C5H2AgN5 (Pna21): calculated and measured properties

### Volume
| source | value | notes |
|---|---|---|
| expt. | 11.44 Å³/atom | 293 K, diffraction |
| r2SCAN+rVV10 | 10.93 Å³/atom | calculated |